Calculations on a two-dimensional crystal of Mo1 O2 S2 W1 with TPSS yield an ionization potential of 5.56 eV.
With DFT (PBE), we obtain for Ni-site Cu (Cu$_\text{Ni}$) (next to 4 Co, 4 Mn and 4 Ni) in Co3 Mn2 Ni3 in P-4m2 (Cu doping level: 16.7%) an a-axis lattice constant of 3.591 Å, a lattice constant c of 6.975 Å, a doped-site bond distance d$_{avg}$, averaged over the 12 nearest neighbours of 2.529 Å and a relative change in volume per atom of 1.412 %.
Calculations on I1 Na1(110) surface in Fm-3m (9.1 Å thin film) with r2SCAN meta-GGA yield an E$_{vac}$ − E$_{CBM}$ of 1.97 eV. Experiment gives I1 Na1 (Fm-3m) an electron affinity of 1.5 eV.
Calculations on Cs2 F6 Zr1 in P-3m1 with DFT (PBE) yield a volume of 20.9 Å³ per atom. Measurements on it find a volume of 19.81 Å³/atom (diffraction).
With DFT-LDA, we obtain for a two-dimensional crystal of Mo1 S6 Ta1 W1 in Cm (2-layer stack) a work function φ of 6.07 eV.
Calculations on Na-site Mg (Mg$_\text{Na}$) in Na1 O2 Sc1 in R-3m (1-in-7 doping, with +4.5% equibiaxial strain parallel to (0001)) with mBJ yield a theoretical widest band gap in the vicinity of the Fermi level of 5.271 eV and a theoretical energy separation between the highest filled and lowest empty states of 0.000 eV.
With PET-OMat-S (machine-learned potential), we obtain for Al1 N5 Sc4 in C2/m a VRH shear modulus G of 143.7 GPa, a Young's modulus (Voigt–Reuss–Hill average) of 347.6 GPa, a Voigt-Reuss-Hill Poisson ratio ν$_{VRH}$ of 0.209, a v$_{L}$ (polycrystal) of 9.658 km s⁻¹, an isotropic aggregate V$_{S}$ of 5.857 km s⁻¹ and a θ$_{D}$^el of 867.2 K.
Calculations on In4 Mg1 O8 Zn1 in F-43m with r²SCAN+D4 yield a volume of 12.6 Å³ per atom.
With PW91, we obtain for Al2 Ga1 O6 Sc1 in R3 (remark: doubtful: it includes the strain energy of another functional's geometry) a formation enthalpy of -2.83 eV per atom.
Calculations on a two-dimensional crystal of Cl2 Mg1 with r2SCAN meta-GGA yield an a-axis lattice constant of 3.608 Å, a unit-cell parameter b of 6.234 Å, a ⟨d$_{NN}$⟩ of 2.447 Å, a thickness t measured between outermost atomic centres of 3.532 Å and an average nearest-neighbor distance around Cl (CN = 2) of 2.492 Å.
With DFT (PBEsol), we obtain for Ag12 Ga1 In2 Sn1 in I4/mmm a density of states N(E) averaged over approximately E$_{F}$ ± 0.4 eV of 0.300 states/eV per atom and a ΔE$_{mix}$ vs. P4/mmm Ag$_{6}$InSn and P4/mmm Ag$_{6}$InGa of 3.671 meV atom⁻¹.
Calculations on Mo3 W1(0001) surface in R-3m (3.7 Å thin film) with DFT (PBEsol) yield a density of states N(E) averaged over approximately E$_{F}$ ± 0.2 eV of 1.473 states/eV per atom.
With PBE+D3(BJ), we obtain for a two-dimensional crystal of S4 Sn1 Zr1 in P2/m (2-layer stack) an E$_{vac}$ − E$_{CBM}$ of 6.33 eV.
With HSE06@PBE, we obtain for a neutral C monovacancy (V$_\text{C}$) (5-fold site) in C4 K1 La1 in C2 (supercell size: 24 atoms) a theoretical energy separation between the highest filled and lowest empty states of 1.448 eV, a total spin moment m$_{s}$ of the cell of 2 Bohr magnetons and a highest spin moment of any atom of 0.455 Bohr magnetons.
Calculations on Ba2 Ca2 Li3 Mg1 Zn4 in Pm with SevenNet-0 (machine-learned potential) yield a formation enthalpy of -0.15 eV per atom.
With PBEsol+U, we obtain for Hf2 Nb1 O8 Ti1 in C2/m a highest spin moment of any atom of 0.704 Bohr magnetons.
Calculations on zinc-blende ZnS in F-43m with DFT (PBE) yield a highest zone-center phonon frequency of the computed cell of 312.1 1/cm.
Calculations on C2 Ge1 Si1 in P-4m2 with HSE06@PBE yield a theoretical minimum direct band gap of 2.339 eV.
Calculations on 2H-GaS with DFT-LDA yield a theoretical band gap of 1.32 eV. In experiments on it, the band gap is 2.5 eV.
Calculations on the (001) surface of Pd in Fm-3m (13.7 Å film) with r2SCAN meta-GGA yield a ⟨d$_{NN}$⟩ of 2.753 Å, a film thickness measured between the outermost atomic centers of 11.66 Å and a shortest nearest-neighbor distance of 2.748 Å.
Calculations on Mg-site Ga (Ga$_\text{Mg}$) in Be3 Mg1 O4 in I-42m (1 in every 8 substituted) with r2SCAN meta-GGA yield an a-axis lattice constant of 4.043 Å, a lattice constant c of 7.823 Å, a doped-site bond distance d$_{avg}$, averaged over the 4 nearest neighbours of 1.981 Å and a relative change in volume per atom of 0.802 %.
With PBEsol+D3(BJ), we obtain for Cd-site In (In$_\text{Cd}$) in Cd1 S1 Te5 Zn5 in P3m1 (1 in every 4 substituted) (remark: doubtful: the moment doesn't fit the electron count, so bands are partly filled on this k-mesh) a total spin moment m$_{s}$ of the cell of 0.574 Bohr magnetons and a highest spin moment of any atom of 0.068 Bohr magnetons.
With DFT-LDA, we obtain for Zn substituting for Ga in a sheet of GaSe (1 in 18) a theoretical widest band gap in the vicinity of the Fermi level of 1.437 eV and a theoretical energy separation between the highest filled and lowest empty states of 0.000 eV.
Calculations on NbW2CrP2 in P4mm with DFT (PBEsol) yield a theoretical band gap of 0.00 eV.
Calculations on Mo1 S6 Sn2 in C2/m with rev-vdW-DF2 yield a density of states N(E) averaged over approximately E$_{F}$ ± 0.2 eV of 0.446 states/eV per atom, a spin polarization near the Fermi level of 33.23 % and a highest spin moment of any atom of 0.483 Bohr magnetons.
Calculations on a neutral O monovacancy (V$_\text{O}$) (5-fold site) in orthorhombic perovskite KNbO$_{3}$ (30 atoms per supercell, pure elements as reference) with r2SCAN meta-GGA yield an E$_{f}$ of 6.16 eV.
With DFT (PBE), we obtain for C2 Hf1 Nb1(10-10) surface in R-3m (4.6 Å thin film) a work function φ of 4.17 eV.
With DFT (PBE), we obtain for Ca3 S1 Se2(11-20) surface in P-6m2 (8.2 Å thin film) an E$_{vac}$ − E$_{CBM}$ of 2.53 eV.
With DFT (PBE), we obtain for chalcopyrite ZnSiP$_{2}$(110) surface in I-42d (17.2 Å thin film) a ⟨d$_{NN}$⟩ of 2.277 Å, a film thickness measured between the outermost atomic centers of 16.11 Å and a shortest nearest-neighbor distance of 2.153 Å.
Calculations on S substituting for F in MgF2 in Pa-3 (1 in 16) with DFT (PBEsol) yield a total spin moment m$_{s}$ of the cell of 0.999 Bohr magnetons and a highest spin moment of any atom of 0.484 Bohr magnetons.
Calculations on ferroelectric orthorhombic ZrO$_{2}$(100) surface (10.6 Å thin film) with DFT (PBEsol) (remark: doubtful: it includes the strain energy of another functional's geometry) yield a γ$_{surf}$ of 1.46 J m⁻². Measurements on ZrO2 (amorphous) find a mean surface energy of 0.7 J/m² (surface enthalpy, derived from calorimetric data).
With r2SCAN meta-GGA, we obtain for As-site Mo (Mo$_\text{As}$) in As1 Nb1 O5 in P4/nmm (1 in every 4 substituted) (remark: doubtful) an a-axis lattice constant of 6.770 Å and a lattice constant c of 4.057 Å.